{"formula": "NiZnSn₂", "sg": "P3̄m1", "xc": "PET-OMat-S (machine-learned potential)", "remark": "without LO-TO splitting", "top zone-centre optical mode [1/cm]": 222}
{"formula": "ordered GaSe₀.₅S₀.₅", "sg": "P6̄m2", "case": "substitutional germanium impurity at the gallium site (next to 1 Ga and 3 S), 1 in 16", "xc": "PBE+D3", "remark": "doubtful: it includes the strain energy of another functional's geometry", "ΔE_sub [eV]": 1.66}
{"formula": "MgCdZnO₃", "sg": "P3m1", "case": "(112̄0) surface plane, 10.1 Å film", "xc": "HSE06@PBE", "theoretical band-gap energy [eV]": 2.47}
{"formula": "Ta2Nb3P5", "sg": "P-6m2", "case": "neutral P vacancy (site 2 of 3), 30-atom cell, from the pure elements", "xc": "DFT (PBEsol)", "remark": "doubtful", "formation enthalpy [eV]": 4.17}
{"formula": "Bi2InSbTe6", "sg": "Cm", "xc": "r2SCAN+D3(BJ)", "average interlayer distance d [angstrom]": 10.35}
{"formula": "Fe₂As", "sg": "P4/nmm", "xc": "DFT (PBEsol)", "density of states within about 0.4 eV of the Fermi energy [states/eV per atom]": 0.993, "spin polarization P close to the Fermi level [%]": -52.73, "maximum site-projected spin moment [μ_B]": 2.175, "measured": "ordered moment = 2.05 μB (for Fe, 290 K, Fe II site)"}
{"formula": "TaS₂", "sg": "R3̄m", "case": "2D form, 2 layers", "xc": "LDA (VWN)", "remark": "doubtful: it includes the strain energy of another functional's geometry", "cleavage energy [J/m²]": 0.25}
{"formula": "ordered In₀.₅Ga₀.₅Se", "sg": "P6₃mc", "case": "2D form, 3 layers", "xc": "HSE06@PBE", "theoretical band-gap energy [eV]": 1.38}
{"formula": "ordered MoS₁.₅Se₀.₅", "sg": "Cm", "case": "2D form, 1 layer", "xc": "DFT (LDA)", "conduction-band effective mass [mₑ]": 0.51}
{"formula": "ordered Ga₀.₅Al₀.₅N", "sg": "Pmc2₁", "xc": "DFT (PBE)", "theoretical band-gap energy [eV]": 3.03}
{"formula": "ordered BiSbSe₀.₅Te₂.₅", "sg": "C2/m", "case": "2D form, 3 layers", "xc": "r2SCAN+D3(BJ)", "electron affinity (EA) [eV]": 4.52}
{"formula": "HgZn2S2Se", "sg": "Imm2", "xc": "Stillinger-Weber (force field)", "Voigt–Reuss–Hill shear modulus [GPa]": 26.17, "Young's modulus (Voigt–Reuss–Hill average) [GPa]": 69.98}
{"formula": "CoAg₂Cu", "sg": "Ama2", "xc": "EAM (force field)", "lowest optical phonon frequency at Γ (imaginary shown as negative) [1/cm]": 67.28}
{"formula": "Zr2SiGe", "sg": "P21/m", "xc": "DFT (LDA)", "remark": "doubtful: it includes the strain energy of another functional's geometry", "formation energy per atom [eV/atom]": -0.97}
{"formula": "ordered MoSSe₀.₅Te₀.₅", "sg": "P3m1", "case": "substitutional bismuth impurity at the selenium site (site 1 of 2), 1 in 6", "xc": "rVV10", "ΔE_sub [eV]": 1.97}
{"formula": "wurtzite InN", "sg": "P6₃mc", "case": "neutral indium vacancy, 36-atom cell", "xc": "hybrid DFT (HSE06)", "remark": "doubtful: the moment doesn't fit the electron count, so bands are partly filled on this k-mesh", "theoretical largest energy gap near the Fermi level [eV]": 0.205, "theoretical gap between the highest occupied and lowest unoccupied levels [eV]": 0.000, "total spin magnetic moment of the cell [μ_B]": 3.25, "maximum site-projected spin moment [μ_B]": 0.656, "measured": "undoped InN (P63mc): band gap = 0.7 eV (photoluminescence)"}